We ran PBE+D3(BJ) on a nanosheet of BiSbTe$_3$ (Cm, No. 8) (2-layer) (remark: doubtful) and found that its electron affinity χ is 4.04 eV. When TiNb$_2$N$_3$ (Cmcm, No. 63) is calculated with DFT (PBEsol), the lowest zone-center optical phonon frequency (negative if imaginary) is 177.4 cm-1. We ran r²SCAN+rVV10 on a neutral P-on-Ga antisite (site 1 of 2) in In2GaAlP4 (Cm) (32-atom cell, from the pure elements) (remark: doubtful: it includes the strain energy of another functional's geometry) and found that its defect formation enthalpy ΔH$_f$ is 2.90 eV. We ran MACE-MPA-0+D3(BJ) (machine-learned potential) on KNaTa$_2$O$_6$ (R3, No. 146) and found that its compression modulus is 74 GPa. We ran PET-MAD-S 1.6 (machine-learned potential) on YSc$_2$InN$_4$ (I4/mmm, No. 139) and found that its lowest zone-center optical phonon frequency (negative if imaginary) is 161.5 cm-1. When the (10-10) surface of AuCu3Sn4 (P-3m1) (10.8 Å film) is calculated with DFT (r2SCAN) (remark: doubtful), the density of states within about 0.2 eV of the Fermi energy is 0.444 states/eV per atom. We ran DFT (PBEsol) on the $\mathrm{Br_{S}}$ defect in a sheet of WS$_2$ (1 of 24 replaced) and found that its length of lattice vector a is 3.147 angstrom, its vertical distance between the top and bottom atoms is 3.445 angstrom, its mean dopant-site bond length (CN = 3) is 2.633 angstrom and its ΔA$_{atom}$/A$_{atom}$ is 0.100 %. We ran MACE-MPA-0+D3(BJ) (machine-learned potential) on Ac4O4Br3Cl (I4mm) and found that its cell volume per atom is 21.6 Å3/atom. We ran DFT (PBEsol) on a (110)-oriented surface of β-Y$_2$Si$_2$O$_7$ (d$_{slab}$ = 16.1 Å) and found that its electron affinity χ is 2.08 eV. When a (001)-oriented surface of Mg$_6$SiSn$_2$ (Immm, No. 71) (d$_{slab}$ = 21.0 Å) is calculated with DFT (PBEsol), the ⟨d$_{NN}$⟩ is 2.788 angstrom, the film thickness (nucleus to nucleus) is 18.96 angstrom and the separation of the closest pair of atoms is 2.696 angstrom. We ran DFT (PBE) on a (010)-oriented surface of CoNiGeSi (Pmn2$_1$, No. 31) (d$_{slab}$ = 16.0 Å) and found that its density of states within about 0.2 eV of the Fermi energy is 0.644 states/eV per atom. Measurements on LuVO4 (I41/amd) find a volume of 12.80 Å³/atom (298 K, diffraction). We ran DFT (PBEsol) on zircon-type LuVO$_4$ and found that its cell volume per atom is 12.6 Å3/atom.